Calculated properties

HSE06 predicts that rhombohedral AgYS$_2$ in R$\bar{3}$m, #166 has a calculated electronic band gap of 3.1 eV. r2SCAN gives tetragonal diplatinum silicide (at p = 2.5 GPa) a calculated electronic band gap of 0.0 eV. HSEsol predicts that Mg2ZrSiO6 in Pmm2 has a calculated electronic band gap of 3.9 eV. HSE06@PBE predicts that cubic LaAlO3 in Pm-3m (-1.2% biaxial strain in the (111) plane) has a calculated electronic band gap of 5.2 eV. Experimentally, unstrained LaAlO3 (rhombohedral perovskite, R-3c) has a band gap of 5.5 eV (single crystal, 300 K, VUV optical absorption).